Simulation summary

Crystal; Symmetry; Case; expt.; Theory; Remark; Result
chalcopyrite CuAlS2; I-42d; -; -; optB88-vdW; -; formation energy per atom -0.94 eV per atom
rock-salt YbSe; -; -; formation enthalpy -443.9 kJ/mol (298 K); LDA; -; formation energy per atom -2.04 eV per atom
SrO2H2; Pnma; -; -; r2SCAN+D3; -; atomic volume 11.4 Å³/atom
tetragonal Mn2Sb; P4/nmm; -; saturation moment per atom 0.633 μB; RPBE; -; magnetic moment 0.40 μB/atom
Cr2O3; R-3c; -; formation enthalpy -1139.7 kJ/mol, or -2.3624 eV/atom (298 K); vdW-DF3-opt2; -; formation energy per atom -2.16 eV per atom
CrOCl; Pmmn; -; -; HSE06+D3; -; m_spin(Cr) 2.46 Bohr magnetons
In2Ba2Se5; Pbca; -; a = 12.225, b = 13.657, c = 13.182 Å (diffraction, on the paper's own axes); vdW-DF3-opt2; -; "unit cell dimension a 12.257 angstrom; b lattice parameter 13.632 angstrom; unit-cell parameter c 13.154 angstrom"
tetragonal BiOBr; P4/nmm; -; band gap 2.6 eV (approximate value); r2SCANh; -; calculated band gap 3.22 eV
USi3; Pm-3m; -; a = 4.03 Å (diffraction); HSE06; -; unit cell dimension a 4.019 angstrom
layered perovskite RuSr2O4; -; -; -; PBEsol; -; magnetic moment 0.00 μB/atom
FeBr2; P-3m1; -; formation enthalpy -249.8 kJ/mol (298 K); r²SCAN; -; formation energy per atom -0.72 eV per atom
rock-salt ZrN; Fm-3m; -; a = 4.56 Å (cubic, 298 K); PBE0; -; unit cell dimension a 4.562 angstrom
LBO (LiB3O5); -; at the r2SCAN geometry; band gap 7.78 eV (298 K, direct); QSGW; -; calculated band gap 11.60 eV
EuB6; Pm-3m; -; bulk modulus 157 GPa (single crystal, 298 K, X-ray compression); HSEsol; -; bulk modulus B0 159 GPa
orthorhombic WTe2; -; -; -; RPBE; "it relaxed far from the starting structure; without LO-TO splitting"; top zone-centre optical mode 231 cm^-1
α-TaBiO4; -; -; a = 5.638, b = 11.773, c = 4.961 Å (diffraction, on the paper's own axes); HSE06+D3; -; "unit cell dimension a 5.605 angstrom; b lattice parameter 11.677 angstrom; unit-cell parameter c 4.933 angstrom"